Simulation summary

## cubic BaSnO₃
PET-MAD-S 1.6 (machine-learned potential) results
bulk modulus: 153 GPa
lab value: bulk modulus = 178 GPa (cubic perovskite, powder, high-pressure x-ray diffraction)

## IrCo₂Ni in P3m1
PET-OMat-S (machine-learned potential) results
bulk modulus: 209 GPa

## CaSrZr₂O₆ in Cmmm
rigid-ion Morse (force field) results
bulk modulus: 170 GPa

## PtSe2 in P-3m1, on the lattice of PtS2
vdW-DF-cx results
bulk modulus: 173 GPa

## CdHgSeTe in Pmm2
DFT (PBE) results
bulk modulus: 39 GPa

## PtCoSi in F4̄3m
PET-OMat-S (machine-learned potential) results
bulk modulus: 193 GPa

## Mn₃AuZn₂ in P3̄m1
SevenNet-l3i5 (machine-learned potential) results
bulk modulus: 110 GPa

## Ga2AlSb3 in I-4m2
DFT (PBE) results
bulk modulus: 45 GPa

## HgMg₇Te₈ in Pm
SevenNet-0 (machine-learned potential) results
bulk modulus: 36 GPa

## Hf₂ZrVN₄ in Pmm2
MACE-MPA-0 (machine-learned potential) results
bulk modulus: 248 GPa

## γ-Ge₃N₄
r2SCAN meta-GGA results
bulk modulus: 247 GPa
lab value: bulk modulus = 296 GPa (γ)

## BaSrHfGeO6 in F-43m
MACE-MPA-0 (machine-learned potential) results
bulk modulus: 159 GPa